{"formula": "GaAl3As4", "sg": "Cm", "xc": "HSE06@PBE", "calculated smallest direct gap [eV]": 1.843, "expt.": "Ga0.25Al0.75As (alloy, F-43m): smallest direct gap 2.42 eV (300 K, Schottky barrier photoresponse)"}
{"formula": "ZnTiO2Cl2", "sg": "Pmm2", "case": "sheet, 3 layers", "xc": "PBE+D3(BJ)", "mean distance to the nearest neighbour [Å]": 2.094, "height between the outermost atoms [Å]": 21.65, "mean spacing of the layers [Å]": 8.120}
{"formula": "CdZnMg4O6", "sg": "C2/m", "xc": "SevenNet-0 (machine-learned potential)", "shear modulus (Hill average) [GPa]": 69.20, "Young's modulus (Hill average) [GPa]": 179.6, "highest zone-centre vibration of the computed cell [cm⁻¹]": 549.1, "energy of mixing from Mg2ZnO3 and Mg2CdO3 in the Immm structure [meV/atom]": 5.305}
{"formula": "umangite (Cu3Se2)", "xc": "DFT-PBEsol", "density of states within about 0.4 eV of the Fermi level [states/eV per atom]": 0.567}
{"formula": "(100)-oriented ordered Hf0.5Ti0.5O2 surface", "sg": "P-42_1m", "case": "9.5 Å film", "xc": "DFT-HSE06", "calculated smallest direct gap [eV]": 4.564}
{"formula": "In2GaAs3", "sg": "P3m1", "case": "(11-20) surface, 6.3 Å film", "xc": "PET-MAD-S 1.6 (machine-learned potential)", "surface energy [J/m²]": 0.62}
{"formula": "ordered Hg0.5Zn0.5Te", "sg": "R3m", "case": "neutral tellurium vacancy (next to 3 Hg and 1 Zn), under +2.4% of biaxial strain in the (0001) plane ({111} on the underlying cubic axes), 28-atom cell", "xc": "DFT-PBEsol", "mean outward shift of the defect site's first shell of neighbours [Å]": -0.470, "largest shift of a host atom [Å]": 0.854}
{"formula": "AlIr", "sg": "P3m1", "case": "neutral iridium vacancy (site 2 of 4), under -3% of biaxial strain in the (0001) plane, 32-atom cell, Al-rich", "xc": "PET-OMAD-S (machine-learned potential)", "defect formation energy [eV]": 0.72}
{"formula": "fluorite-type Al2Cu", "sg": "Fm-3m", "case": "neutral Al interstitial, 24-atom cell, Al-rich", "xc": "MACE-MPA-0 (machine-learned potential)", "defect formation energy [eV]": 0.92}
{"formula": "ordered Ge0.75Si0.25", "sg": "P3m1", "case": "phosphorus incorporated on the silicon sublattice (site 2 of 2), 25% P", "xc": "DFT-r2SCAN", "lattice constant a [Å]": 3.988, "lattice constant c [Å]": 12.84, "mean distance from the doped site to its 4 nearest neighbours [Å]": 2.392, "change in volume per atom [%]": 0.497}
{"formula": "(11-20)-oriented RhGe surface", "sg": "P6_3mc", "case": "7.4 Å film", "xc": "DFT-PBE", "mean distance to the nearest neighbour [Å]": 2.384, "distance between the film's outermost nuclei [Å]": 5.389, "shortest distance between two atoms [Å]": 2.363}
{"formula": "ordered AlP0.5As0.5", "sg": "R3m", "xc": "HSE03", "calculated smallest direct gap [eV]": 2.710}
{"formula": "Pt2MoSi3", "sg": "Pmc2_1", "case": "germanium incorporated on the silicon sublattice (next to 2 Mo, 4 Pt and 2 Si), 1 in 12", "xc": "DFT-PBE", "density of states within about 0.4 eV of the Fermi level [states/eV per atom]": 0.216}
{"formula": "PdBeF6", "sg": "R-3", "xc": "DFT (LDA)", "remark": "doubtful: it includes the strain energy of another functional's geometry", "energy of formation [eV per atom]": -2.12}
{"formula": "SnSi5", "sg": "Imm2", "xc": "GLLB-SC", "calculated smallest direct gap [eV]": 0.912}
{"formula": "(100)-oriented ZrOSe surface", "sg": "P4/nmm", "case": "9.1 Å film", "xc": "DFT-PBE", "ionization potential [eV]": 5.20}
{"formula": "BIn3Sb2As2", "sg": "Amm2", "xc": "PET-OMAD-S (machine-learned potential)", "volume [Å³ per atom]": 26.8}
{"formula": "cubic TiH2", "case": "oxygen incorporated on the hydrogen sublattice, 1 in 16", "xc": "DFT-PBE", "density of states within about 0.4 eV of the Fermi level [states/eV per atom]": 0.449}
{"formula": "Ni2MnIn", "sg": "Fm-3m", "case": "(110) surface, 4.3 Å film", "xc": "DFT-PBE", "remark": "doubtful: the result may have an error that comes from the set-up or the analysis", "largest spin moment on one atom [μB]": 3.640}
{"formula": "Hf4CN2", "sg": "I-4m2", "case": "neutral nitrogen vacancy (site 1 of 2), 35-atom cell, from the pure elements", "xc": "PET-OMat-S (machine-learned potential)", "defect formation energy [eV]": 3.72}
{"formula": "(0001)-oriented β-Sn3N4 surface", "case": "3.5 Å film", "xc": "DFT-r2SCAN", "remark": "doubtful: it includes the strain energy of another functional's geometry", "surface energy [J/m²]": 0.95}
{"formula": "(11-20)-oriented Sn2CSi surface", "sg": "P3m1", "case": "5.9 Å film", "xc": "DFT-PBE", "surface energy [J/m²]": 0.70}
{"formula": "FeNi", "sg": "C2", "xc": "PET-OMat-S (machine-learned potential)", "volume [Å³ per atom]": 11.2, "expt.": "FeNi (P4/mmm): volume 11.49 Å³/atom (diffraction)"}
{"formula": "(001)-oriented FeKSe2 surface", "sg": "C2/c", "case": "5.2 Å film", "xc": "PET-OMat-S (machine-learned potential)", "remark": "not the ground state", "surface energy [J/m²]": 0.36}
{"formula": "(100)-oriented Pd2LaSi2 surface", "sg": "I4/mmm", "case": "6.5 Å film", "xc": "DFT-PBE", "surface energy [J/m²]": 1.34}
{"formula": "fluorite-type NbH2", "sg": "Fm-3m", "case": "fluorine incorporated on the hydrogen sublattice, 1 in 16", "xc": "DFT (LDA)", "remark": "doubtful: it includes the strain energy of another functional's geometry", "substitution energy [eV]": -1.43}
{"formula": "(100)-oriented Ga3As2P surface", "sg": "I-4m2", "case": "6.0 Å film", "xc": "r²SCAN+rVV10", "electron affinity [eV]": 4.87}
{"formula": "(11-20)-oriented AlGaNP surface", "sg": "P3m1", "case": "7.0 Å film", "xc": "WC", "electron affinity [eV]": 4.20}
{"formula": "Ru2PtCoAl2", "sg": "P4mm", "case": "(110) surface, 4.1 Å film", "xc": "DFT-r2SCAN", "net moment [μB per atom]": 0.32}
{"formula": "BiSbTe3", "sg": "P2/m", "case": "two-dimensional crystal, 2 layers", "xc": "PBE+D3(BJ)", "mean distance to the nearest neighbour [Å]": 3.044, "height between the outermost atoms [Å]": 17.59, "mean spacing of the layers [Å]": 10.08}
{"formula": "BSb", "case": "neutral boron vacancy in a sheet, 32-atom cell", "xc": "DFT-PBEsol", "height between the outermost atoms [Å]": 0.000, "mean outward shift of the defect site's first shell of neighbours [Å]": -0.154, "largest shift of a host atom [Å]": 0.154}
{"formula": "(110)-oriented Zr2Cu surface", "sg": "C2/m", "case": "6.0 Å film", "xc": "DFT-PBEsol", "mean distance to the nearest neighbour [Å]": 2.615, "distance between the film's outermost nuclei [Å]": 4.964, "shortest distance between two atoms [Å]": 2.454}